Computed values

Compound & Space group & Case & lab value & Functional & Result \\
\hline
Hf2TcH & I-4m2 & - & - & PBEsol with the coupling to phonons & electronic specific heat coefficient γ 10.27 mJ/(mol K²) \\
Cs6Tl4Ca5Cl20 & P1, No. 1 & - & - & r²SCAN+rVV10 & formation energy from the elements -2.29 eV atom⁻¹ \\
Ba2CaO2I2 & I4/mmm, No. 139 & - & - & r²SCAN+rVV10 & calculated density 5.32 g/cm3; energy above the convex hull of competing phases 70 meV/atom; crystal binding energy relative to isolated atoms 4.84 eV atom⁻¹ \\
NbOBrF & C2, No. 5 & - & - & r²SCAN+rVV10 & V/N 18.8 Å³ per atom \\
rhombohedral LaGaO3 & R-3c & - & LaGaO3 (orthorhombic perovskite, Pnma): band gap 4.4 eV & GW (G₀W₀@r²SCAN) & computed electronic band gap 5.92 eV \\
ZrV2O6I2 & P-3m1, No. 164 & - & - & r²SCAN, of the electrons alone, at long wavelengths & RI 1.804; double refraction 0.203 \\
Y2Cu2In & P4/mbm & wavelength: 633, thickness: 10 & - & PBE & lowest plasma energy ħω_p over all polarisations 3.26 eV; lowest plasmon excitation energy 12.39 eV; CIELAB lightness 75; width of the energy window where the principal components of Re ε differ in sign 0.00 eV \\
KAcO2 & R-3m & - & - & HSE06 & computed lowest direct bandgap 5.03 eV \\
Tl2CdAs2Te5 & R3m, No. 160 & - & - & HSE06 with spin-orbit coupling & valley splitting energy at the top of the valence band with the HSE06 hybrid functional 102 meV; offset of the smallest direct gap above the band gap from the HSE06 hybrid functional with spin-orbit interaction 0.18 eV \\
SnO & P213 & - & SnO (P4/nmm): band gap 0.7 eV & HSE06 & computed electronic band gap 2.92 eV \\
3R-silver ferrite & - & - & volume 12.39 Å³/atom (diffraction) & r2SCAN & V/N 12.4 Å³ per atom \\
NaCaAs & F-43m, No. 216 & - & - & r2SCAN & V/N 27.6 Å³ per atom \\
strontium bromide iodide & Pnma, No. 62 & - & optical gap 5.7 eV (78 K) & HSE06 & computed lowest direct bandgap 4.57 eV; computed band gap with SOC 4.30 eV \\
beta-gallium(III) oxide & - & - & static permittivity 10 (approximate) & r²SCAN+rVV10 & ε(0) 10.9 \\
wurtz-kesterite Li2ZnGeSe4 & - & - & - & G₀W₀@r²SCAN & computed difference between the direct and fundamental G0W0 band gaps without excitonic effects 0.09 eV \\
TaCdPbSb & P4/nmm, No. 129 & - & - & PBEsol with the coupling to phonons & electronic specific heat coefficient γ 6.68 mJ/(mol K²) \\
C15 TiFe2 & - & - & TiFe2 (P63/mmc): volume 13.00 Å³/atom (diffraction) & r2SCAN & V/N 13.3 Å³ per atom \\
indium(III) bromide & C2/m, No. 12 & - & formation enthalpy -428.9 kJ/mol (298 K) & vdW-DF-cx & formation energy from the elements -0.82 eV atom⁻¹ \\
LiScTeSe & P3m1, No. 156 & - & - & r²SCAN+rVV10 & V/N 25.2 Å³ per atom \\
Li3WO3N & Pc, No. 7 & - & - & r2SCAN & V/N 9.2 Å³ per atom \\
DyHS & P-6m2, No. 187 & - & - & r2SCAN & V/N 15.1 Å³ per atom \\
CaAc3P2Te2 & R-3m, No. 166 & - & - & r2SCAN & V/N 33.1 Å³ per atom \\
CsBrCl4 & P-1, No. 2 & - & - & r2SCAN & calculated density 2.95 g/cm3; energy above the convex hull of competing phases 7 meV/atom; crystal binding energy relative to isolated atoms 2.08 eV atom⁻¹ \\
SrNF & C2/m, No. 12 & - & - & r²SCAN+rVV10 & formation energy from the elements -2.44 eV atom⁻¹ \\